Relaxed structures from a DFT study of interstitial Pt in ZnSe (F-43m)

They can include metastable forms and reference structures, such as a clean host or a free molecule. Learned potentials proposed many of the starting structures, and made any amorphous part.

A periodic cell (PtSe27Zn27, charge +2), relaxed in DD-RSH-CAM:
55
Lattice="-8.4998 0 8.4998 0 8.4998 8.4998 -8.4998 8.4998 0" pbc="T T T"
Zn -8.509 8.509 0.02
Zn -2.783 0.312 2.772
Zn -5.705 2.915 2.824
Zn -2.82 5.602 2.824
Zn -5.739 8.223 2.788
Se -4.265 4.253 4.263
Se -7.188 6.943 4.289
Se -9.833 10.061 4.286
Zn -11.39 6.104 5.644
Zn -8.52 8.5 5.622
Zn -5.758 0.313 5.742
Zn -2.828 2.909 5.697
Zn -5.705 5.601 5.705
Zn -2.775 8.223 5.749
Zn -5.661 10.925 5.667
Se -7.131 4.208 7.135
Se -9.895 7.149 7.135
Se -7.139 9.837 7.136
Se -9.894 12.786 7.13
Se -4.285 6.944 7.188
Se -12.741 10.061 7.191
Zn -8.518 5.652 8.511
Zn -11.409 8.502 8.508
Zn -5.622 8.503 8.513
Zn -8.515 11.343 8.511
Zn -14.234 11.357 8.639
Zn -11.284 14.168 8.622
Se -12.738 6.943 9.841
Se -4.292 10.07 9.826
Se -9.89 4.207 9.9
Se -7.143 7.155 9.882
Se -9.89 9.838 9.885
Se -7.138 12.79 9.893
Se -15.55 9.819 9.974
Se -9.973 15.683 9.969
Se -12.739 12.742 10.195
Zn -16.882 11.356 11.294
Zn -8.627 14.173 11.285
Zn -5.664 6.069 11.359
Zn -8.513 8.503 11.402
Zn -11.355 10.93 11.363
Se -9.835 6.943 12.742
Se -7.204 10.072 12.736
Se -10.195 12.746 12.749
Se -12.782 16.029 12.745
Se -12.755 9.493 12.768
Se -15.329 12.743 12.789
Pt -12.758 12.762 12.771
Zn -8.645 11.361 14.241
Zn -16.901 14.17 14.245
Se -12.782 12.745 15.336
Se -9.966 9.82 15.565
Se -15.556 15.683 15.558
Zn -11.289 11.364 16.886
Zn -14.243 14.172 16.905

A periodic cell (PtSe27Zn27, charge +1, net moment 1 μB), relaxed in DD-RSH-CAM:
55
Lattice="-8.4998 0 8.4998 0 8.4998 8.4998 -8.4998 8.4998 0" pbc="T T T"
Zn -0.047 0.062 0.047
Zn -2.774 2.72 0.101
Zn -5.723 5.764 0.089
Zn -2.829 0.026 2.832
Zn -0.099 2.719 2.775
Zn -5.67 2.872 2.84
Zn -5.678 8.456 2.806
Se -4.239 4.266 4.242
Se -7.077 7.068 4.239
Se -9.932 9.903 4.288
Zn -11.261 5.777 5.622
Zn -8.501 8.46 5.646
Zn -5.648 10.916 5.618
Zn -5.653 0.095 5.653
Zn -8.499 2.873 5.667
Zn -2.838 2.871 5.671
Zn -5.66 5.669 5.661
Zn -0.085 5.762 5.72
Zn -2.806 8.458 5.68
Se -7.081 4.266 7.082
Se -9.897 7.12 7.109
Se -4.235 7.067 7.079
Se -7.117 9.824 7.123
Se -12.743 9.961 7.095
Se -9.914 12.765 7.089
Zn -5.668 2.872 8.498
Zn -8.487 5.68 8.489
Zn -5.64 8.459 8.504
Zn -11.318 8.558 8.492
Zn -8.474 11.37 8.476
Zn -11.326 14.173 8.512
Se -9.908 4.257 9.911
Se -12.711 7.111 9.907
Se -7.105 7.12 9.899
Se -15.557 9.923 9.921
Se -4.283 9.904 9.938
Se -9.899 9.965 9.9
Se -12.752 12.77 9.924
Se -7.088 12.766 9.919
Se -9.923 15.595 9.926
Zn -11.328 5.675 11.331
Zn -5.619 5.776 11.261
Zn -8.491 8.557 11.317
Zn -11.309 11.385 11.307
Zn -8.512 14.173 11.33
Se -15.754 12.906 12.52
Se -9.904 7.113 12.715
Se -12.664 9.83 12.665
Se -7.094 9.961 12.744
Se -9.925 12.77 12.754
Se -12.749 15.644 12.751
Pt -14.456 13.283 14.465
Se -9.919 9.924 15.56
Se -15.594 15.694 15.595
Se -12.517 12.908 15.763

A periodic cell (PtSe27Zn27), relaxed in DD-RSH-CAM with forces of up to 0.14 eV/Å left:
55
Lattice="-8.4998 0 8.4998 0 8.4998 8.4998 -8.4998 8.4998 0" pbc="T T T"
Zn -0.043 0.063 0.047
Zn -5.719 5.743 0.023
Zn -2.812 2.743 0.075
Zn -2.837 0.022 2.839
Zn -0.074 2.75 2.816
Zn -5.671 2.881 2.828
Zn -5.675 8.471 2.804
Se -4.238 4.272 4.239
Se -7.079 7.076 4.241
Se -9.933 9.901 4.288
Zn -5.652 0.087 5.65
Zn -5.607 10.995 5.579
Zn -8.507 2.868 5.668
Zn -2.828 2.881 5.67
Zn -11.315 5.725 5.653
Zn -5.662 5.673 5.661
Zn -8.5 8.47 5.663
Zn -2.796 8.466 5.675
Se -7.086 4.266 7.085
Se -9.901 7.114 7.093
Se -4.237 7.075 7.078
Se -7.084 9.835 7.086
Se -12.735 9.964 7.09
Se -9.906 12.772 7.09
Zn -8.445 11.364 8.447
Zn -5.67 2.868 8.502
Zn -8.51 5.679 8.504
Zn -11.325 8.536 8.499
Zn -5.659 8.469 8.499
Zn -11.327 14.17 8.505
Se -9.911 4.238 9.917
Se -12.732 7.116 9.918
Se -7.096 7.112 9.898
Se -15.571 9.932 9.929
Se -4.285 9.9 9.936
Se -9.884 9.956 9.884
Se -12.745 12.768 9.922
Se -7.094 12.774 9.915
Se -9.925 15.593 9.926
Zn -11.315 5.689 11.316
Zn -5.648 5.729 11.303
Zn -8.499 8.536 11.322
Zn -11.3 11.368 11.296
Zn -8.512 14.171 11.335
Se -15.777 12.901 12.523
Se -9.906 7.107 12.734
Se -12.653 9.822 12.66
Se -7.091 9.965 12.736
Se -12.746 15.633 12.746
Se -9.93 12.767 12.75
Zn -8.506 5.734 14.214
Pt -14.489 13.275 14.509
Se -9.924 9.93 15.574
Se -15.597 15.728 15.599
Se -12.513 12.914 15.81

A periodic cell (PtSe27Zn27, charge +4), relaxed in DD-RSH-CAM with forces of up to 0.14 eV/Å left:
55
Lattice="-8.4998 0 8.4998 0 8.4998 8.4998 -8.4998 8.4998 0" pbc="T T T"
Zn -0.173 0.158 0.106
Zn -5.549 5.542 0.156
Zn -2.72 0.159 2.65
Zn -0.168 2.733 2.682
Zn -5.656 2.859 2.831
Zn -2.884 5.63 2.836
Zn -8.459 5.65 2.875
Zn -5.67 8.446 2.878
Se -4.262 4.228 4.26
Se -7.075 7.05 4.264
Se -9.916 9.888 4.3
Zn -5.632 0.318 5.629
Zn -0.342 5.624 5.638
Zn -2.876 2.839 5.654
Zn -8.499 2.861 5.675
Zn -5.671 5.646 5.667
Zn -8.465 8.446 5.665
Zn -2.873 8.462 5.676
Zn -11.199 5.553 5.769
Zn -5.541 11.172 5.787
Se -7.08 4.231 7.077
Se -4.257 7.043 7.074
Se -9.91 7.088 7.085
Se -7.106 9.879 7.083
Se -9.933 12.666 7.136
Se -12.702 9.904 7.156
Zn -8.512 5.634 8.446
Zn -5.664 8.468 8.449
Zn -5.7 2.85 8.483
Zn -2.874 5.661 8.474
Zn -11.293 8.454 8.543
Zn -8.462 11.283 8.533
Zn -2.814 11.283 8.521
Se -7.151 7.103 9.845
Se -9.945 4.267 9.891
Se -12.741 7.087 9.939
Se -15.543 9.891 9.937
Se -9.915 9.901 9.921
Se -4.308 9.902 9.89
Se -12.709 12.679 9.921
Se -7.105 12.722 9.931
Se -9.913 15.503 9.917
Zn -5.697 5.668 11.018
Zn -8.508 8.496 11.317
Zn -11.3 11.287 11.373
Se -9.969 7.097 12.685
Se -12.738 9.871 12.73
Se -7.129 9.946 12.7
Se -9.903 12.726 12.73
Se -15.48 12.636 12.816
Se -12.684 15.475 12.79
Pt -14.711 14.678 13.699
Se -9.939 9.908 15.525
Se -12.715 12.701 15.616
Se -15.538 15.506 15.72

A periodic cell (PtSe27Zn27, charge +2, net moment 2 μB), relaxed in DD-RSH-CAM:
55
Lattice="-8.4998 0 8.4998 0 8.4998 8.4998 -8.4998 8.4998 0" pbc="T T T"
Zn -2.826 2.817 0.011
Zn -0.132 0.136 0.083
Zn -5.589 5.596 0.111
Zn -2.756 0.135 2.707
Zn -0.121 2.768 2.719
Zn -5.658 2.858 2.847
Zn -2.858 5.648 2.849
Zn -8.472 5.663 2.865
Zn -5.663 8.471 2.867
Se -4.244 4.235 4.271
Se -7.07 7.064 4.268
Se -9.905 9.904 4.284
Zn -5.643 0.239 5.694
Zn -2.839 2.84 5.668
Zn -8.489 2.858 5.678
Zn -11.229 5.596 5.747
Zn -5.661 5.654 5.676
Zn -0.231 5.654 5.699
Zn -8.471 8.47 5.675
Zn -2.859 8.479 5.677
Zn -5.587 11.226 5.75
Se -7.066 4.235 7.093
Se -9.892 7.085 7.102
Se -4.245 7.056 7.091
Se -7.087 9.888 7.099
Se -9.916 12.691 7.142
Se -12.688 9.917 7.151
Zn -5.67 2.839 8.499
Zn -8.489 5.648 8.478
Zn -2.843 5.665 8.495
Zn -5.659 8.478 8.478
Zn -8.461 11.292 8.544
Zn -11.286 8.466 8.551
Se -9.937 4.271 9.9
Se -12.734 7.086 9.946
Se -7.101 7.086 9.888
Se -15.555 9.904 9.934
Se -9.887 9.891 9.949
Se -4.288 9.927 9.898
Se -12.696 12.69 9.92
Se -7.088 12.737 9.941
Se -9.912 15.548 9.927
Zn -5.639 5.651 11.109
Zn -8.479 8.478 11.356
Zn -11.292 11.292 11.375
Se -9.948 7.088 12.734
Se -12.737 9.888 12.749
Se -7.098 9.943 12.738
Se -9.897 12.737 12.749
Se -15.559 12.604 12.774
Se -12.614 15.565 12.773
Pt -14.687 14.679 13.657
Se -9.938 9.927 15.547
Se -12.728 12.728 15.609
Se -15.562 15.569 15.728

A periodic cell (PtSe27Zn27, charge +1, net moment 1 μB), relaxed in DD-RSH-CAM with forces of up to 0.13 eV/Å left:
55
Lattice="-8.4998 0 8.4998 0 8.4998 8.4998 -8.4998 8.4998 0" pbc="T T T"
Zn -2.805 2.767 0.078
Zn -2.834 0.03 2.837
Zn -5.668 2.851 2.832
Zn -2.828 5.636 2.846
Zn -8.451 5.834 2.753
Zn -5.708 8.478 2.787
Zn -8.504 11.309 2.848
Se -4.245 4.23 4.255
Se -7.056 7.095 4.282
Se -9.911 9.898 4.266
Zn -5.66 0.03 5.663
Zn -8.423 2.769 5.691
Zn -5.653 5.637 5.671
Zn -11.314 5.902 5.672
Zn -2.799 8.435 5.697
Zn -8.508 8.496 5.676
Zn -11.33 11.324 5.669
Zn -5.812 11.281 5.719
Zn -8.515 14.144 5.662
Se -7.061 4.22 7.085
Se -9.858 7.057 7.138
Se -4.252 7.058 7.086
Se -7.106 9.849 7.141
Se -12.732 9.898 7.087
Se -9.912 12.731 7.085
Zn -8.505 0.013 8.492
Zn -8.462 5.598 8.535
Zn -2.835 5.645 8.481
Zn -5.653 8.443 8.535
Zn -11.322 8.495 8.49
Zn -14.15 11.31 8.495
Zn -8.492 11.354 8.506
Zn -14.25 5.834 8.551
Se -9.913 4.221 9.937
Se -7.053 7.015 9.944
Se -12.715 7.092 9.94
Se -9.857 9.847 9.89
Se -15.587 9.915 9.911
Se -4.277 9.891 9.939
Se -12.736 12.722 9.899
Se -7.084 12.78 9.919
Se -9.955 15.612 9.883
Zn -11.272 11.286 11.184
Zn -8.462 8.444 11.344
Zn -14.133 14.101 11.364
Se -9.725 12.678 12.641
Se -9.91 7.057 12.744
Se -7.06 9.892 12.722
Se -12.775 15.622 12.722
Se -12.733 9.842 12.758
Se -15.598 12.722 12.76
Pt -11.8 12.032 13.714
Se -15.615 15.612 15.541
Se -9.913 9.908 15.584
Se -12.86 12.678 15.784

A periodic cell (PtSe27Zn27, charge +1, net moment 1 μB), relaxed in r2SCAN with forces of up to 0.17 eV/Å left:
55
Lattice="-8.4998 0 8.4998 0 8.4998 8.4998 -8.4998 8.4998 0" pbc="T T T"
Zn -5.747 5.786 0.039
Zn -2.773 2.73 0.08
Zn -2.813 0.047 2.825
Zn -5.658 2.828 2.838
Zn -2.83 5.631 2.834
Zn -8.459 5.785 2.752
Zn -5.717 8.437 2.781
Zn -8.488 11.321 2.834
Se -4.247 4.223 4.251
Se -7.081 7.063 4.278
Se -9.906 9.91 4.26
Zn -5.712 11.264 5.629
Zn -5.673 0.049 5.68
Zn -8.421 2.731 5.721
Zn -5.664 5.631 5.668
Zn -11.338 6.112 5.693
Zn -2.818 8.416 5.679
Zn -8.469 8.545 5.658
Zn -11.329 11.336 5.669
Zn -8.503 14.133 5.656
Se -7.076 4.211 7.094
Se -4.259 7.034 7.088
Se -12.739 9.909 7.093
Se -7.067 9.889 7.114
Se -9.911 12.728 7.087
Se -9.839 7.145 7.161
Zn -8.476 5.621 8.522
Zn -11.338 8.546 8.529
Zn -5.66 8.457 8.511
Zn -14.163 11.322 8.507
Zn -8.498 11.343 8.496
Zn -11.342 14.133 8.492
Zn -8.499 16.979 8.498
Se -9.902 4.211 9.925
Se -7.068 7.032 9.931
Se -12.721 7.062 9.917
Se -15.59 9.89 9.906
Se -9.882 9.89 9.928
Se -4.267 9.874 9.933
Se -12.745 12.714 9.919
Se -7.08 12.742 9.918
Se -9.955 15.579 9.897
Zn -8.487 8.457 11.337
Zn -11.366 11.266 11.285
Zn -14.143 14.125 11.353
Se -9.663 12.594 12.628
Se -9.908 7.032 12.739
Se -12.762 9.772 12.733
Se -7.066 9.875 12.728
Se -12.808 15.68 12.69
Se -15.577 12.715 12.751
Pt -11.76 12.284 13.74
Se -15.599 15.581 15.542
Se -9.913 9.852 15.583
Se -12.869 12.592 15.837
